Calculated properties

W-Ni compound W$_6$Ni$_7$ [R-3m], biaxially strained by +1.5% in the (0001) plane / GGA-PBEsol / density of states within about 0.4 eV of the Fermi level: 1.105 states/eV per atom / energy relative to the unstrained cell: 9.777 meV/atom / mean in-plane stress, positive in tension: 8.112 GPa
ScHfNO2 [I212121], +2% biaxial strain in the (001) plane / HSE / longest distance from Hf to its first shell of neighbours: 2.177 Å / strain normal to the (001) plane: -1.533 %
CSe2 [Pa-3] / HISS+SOC / computed band gap: 3.37 eV
silver yttrium fluoride (AgYF$_4$) [P4/mmm] / TASK (remark: doubtful) / hole mass (harmonic mean over directions): 9.204 m_e
Al$_2$MgSiZn [I4mm] / r²SCAN+D4 / density of states within about 0.2 eV of the Fermi level: 0.289 states/eV per atom
tetragonal O$_3$SnTi [P4mm] / GGA-PBEsol / lattice constant a: 3.795 Å / lattice constant c: 4.487 Å / density: 5.513 g/cm³ / mean distance to the nearest neighbour: 1.953 Å / shortest distance from Sn to another atom: 2.357 Å
C$_{26}$H$_{12}$Br$_4$FeO$_2$S$_{12}$ [C2/c], under biaxial strain of +2% in the (001) plane, other dimensions fixed / DFT-LDA / computed band gap: 0.00 eV
AtCl$_2$I [P-1], pressurized to 1 GPa / HSE06+D3 / lattice constant a: 5.391 Å / lattice constant b: 5.746 Å / lattice constant c: 9.236 Å / density: 4.947 g/cm³ / mean distance to the nearest neighbour: 2.557 Å / shortest distance from I to its first shell of neighbours: 2.431 Å
cobalt gallium germanide (Co$_3$Ga$_2$Ge) [Cmmm], NM calculation / BEEF-vdW (remark: doubtful: it includes the strain energy of another functional's geometry) / energy relative to the ferromagnetic start: 37.78 meV per Co atom
Fe-Ir-Ga compound FeIr$_3$Ga$_2$ [P4/mmm], biaxially strained by +2% in the (110) plane / GGA-PBEsol / lattice constant a: 2.998 Å / lattice constant c: 9.223 Å / density: 15.47 g/cm³ / mean distance to the nearest neighbour: 2.573 Å / shortest distance from Ir to its first shell of neighbours: 2.560 Å / longest distance from Ir to its first shell of neighbours: 2.669 Å
magnesium cadmium telluride (Mg$_2$Cd$_5$Te$_7$) [R3m] / HSE / energy of formation: -0.71 eV per atom
strontium tungsten fluoride (SrWF$_6$) [Fm-3m] / r²SCAN / bulk modulus: 53 GPa
bcc Ar [Im-3m] / HSE06+D3 / lattice constant a: 4.447 Å / density: 1.509 g/cm³ / mean distance to the nearest neighbour: 3.851 Å [lab value: Ar (fcc, Fm-3m): density 1.623 g/cm³ (at low temperature)]
Rh2AgGe [P4/mmm], P4/mmm order with 67% unlike pairs / GGA-PBEsol / volume: 14.4 Å³ per atom
γ-GaSe [R3m], at 4.5 GPa / vdW-DF3-opt1 / volume: 21.9 Å³ per atom [lab value: GaSe (P63/mmc) at ambient pressure: volume 24.24 Å³/atom (diffraction)]
GeN$_2$Na$_2$ [C2/m] / r²SCAN (remark: doubtful) / hole mass (harmonic mean over directions): 1.735 m_e
As$_2$Be$_4$PRb [C2/m] / HSE / energy of formation: -0.30 eV per atom
barium scandium oxide (Ba$_3$Sc$_4$O$_9$) [R-3] / HSE / computed band gap: 5.26 eV
WMo [Fd-3m] / PBEsol+SOC (remark: doubtful) / mean Fermi velocity: 4.718 10⁵ m/s
As$_2$In$_4$NP [P-4m2] / BEEF-vdW / elastic constant C44: 34.46 GPa / Poisson's ratio (Hill average): 0.295 / Vickers hardness (empirical estimate): 4.176 GPa / longitudinal speed of sound in a polycrystal: 4.215 km/s / transverse speed of sound in a polycrystal: 2.272 km/s / elastic Debye temperature: 257.1 K
Ag$_2$CuFeO$_8$P$_2$ [P-4] / r²SCAN+rVV10 / largest spin moment on one atom: 3.621 μB
Zn-Cu compound Zn$_7$Cu [Fmmm], biaxially strained by -3% in the (010) plane / r²SCAN / lattice constant a: 5.054 Å / lattice constant b: 7.814 Å / lattice constant c: 10.80 Å / density: 8.113 g/cm³ / mean distance to the nearest neighbour: 2.528 Å / shortest distance from Zn to its first shell of neighbours: 2.527 Å
rubidium gallium hafnium oxide (RbGaHf$_2$O$_6$) [P4/mmm], biaxially strained by +3% in the (110) plane / GGA-PBEsol / mean electron mass: 0.44 electron masses
CuLa$_2$O$_2$PdSb$_2$ [P-4m2] / GGA-PBEsol / energy of formation: -1.80 eV per atom
CdSe (cadmium(II) selenide) [I-43m] / GGA-PBEsol / onset of strong absorption (10 per μm): 2.316 eV / reflectance at 589 nm: 22.10 % / refractive index at 589 nm: 2.709 / extinction coefficient at 589 nm: 0.392 / refractive index at 193 nm: 1.959 / extinction coefficient at 193 nm: 1.685 [lab value: CdSe (P63mc): refractive index 2.5 (single crystal, at 10000 nm)]
SbSc$_3$Se$_2$Te$_4$ [Pm] / r²SCAN+D3(BJ) / energy of formation: -1.24 eV per atom
Pt2CuAl4 [C2/m] / HSE / computed band gap: 0.00 eV
AuAgB2O4 [#5] / r²SCAN+D3(BJ) / lattice constant a: 6.078 Å / lattice constant b: 8.618 Å / lattice constant c: 4.060 Å / density: 6.479 g/cm³ / mean distance to the nearest neighbour: 1.632 Å / β of the conventional cell: 109.8 °
Hg$_4$MgSe$_2$Te$_3$ [I-4m2] / r²SCAN / computed band gap: 0.00 eV
iron cobalt platinum nitride (FeCo$_2$PtN) [P4/mmm], biaxially strained by +2% in the (001) plane / r²SCAN-L / net moment: 1.26 μB per atom
TaCaNO2 [#140] / HSE (remark: doubtful: it includes the strain energy of another functional's geometry) / energy of formation: -2.48 eV per atom
CuAl5 [P-3m1] / r²SCAN / density: 3.648 g/cm³ / mean distance to the nearest neighbour: 2.693 Å / lattice constant a: 2.806 Å / lattice constant c: 13.25 Å / mean distance from the Cu site to its 6 nearest neighbours: 2.580 Å